Simulation summary

r²SCAN predicts that monoclinic Rb₂Li₂ThO₄ (space group C2/m) (+1.5% (010) biaxial strain) has a static k value of 13.

r2SCAN+D3(BJ)-ATM predicts that wurtzite CdS (space group P63mc) (+2% uniaxial strain along [0001]) has a static k value of 9. In experiments on unstrained CdS (hexagonal, P63mc), the static permittivity is 8.9 (single crystal).

PBEsol gives orthorhombic BeZn₄Se₃Te₂ (space group Imm2) (under uniaxial strain of -1% in the [010] direction) (remark: doubtful) a static k value of 10.

r2SCAN+D4 predicts that 8H-SiC (space group P6₃mc) (at 4 GPa) has a static k value of 10. Experimentally, SiC (phase not stated) at ambient pressure has a static permittivity of 10 (at high frequency).

SOGGA predicts that cubic MgTiF₆ (space group Fm3̄m) has a static k value of 6.

PBEsol gives RbBaHgBi (space group F-43m) (remark: doubtful) a static k value of 32.

PBEsol predicts that monoclinic ScSbO₄ (space group C2/m) has a static k value of 11.

r2SCAN+D4 gives orthorhombic CdLuNO (space group Pmma) (with the lattice vectors of MgLuNO) (remark: doubtful) a static k value of 12.

r²SCAN predicts that rhombohedral LaBiAl₂O₆ (space group R3) (+1% (0001) biaxial strain) has a static k value of 58.

r²SCAN gives tetragonal BeLiVO₄ (space group I4̄) (+0.75% (100) biaxial strain) a static k value of 7.

r²SCAN predicts that orthorhombic Cs₂Rb₂Mg₃CdP₄ (space group Fmm2) has a static k value of 11.

PBEsol gives monoclinic BiAlS₃ (space group P2₁/m) a static k value of 27.

PBEsol gives tetragonal Mg₅S₂Te₃ (space group I4̄m2) a static k value of 8.

r2SCAN+D4 gives RaAlO6I (space group P312) a static k value of 9.

PBEsol gives cubic double perovskite Sr₂AlNbO₆ a static k value of 28. Measurements on it find a static permittivity of 18.7 (polycrystal, 90 K, capacitance bridge).

SG4 gives tetragonal TiGeO₄ (space group I4̄m2) (-3.6% equibiaxial strain in (110), other strain components zero) a static k value of 15.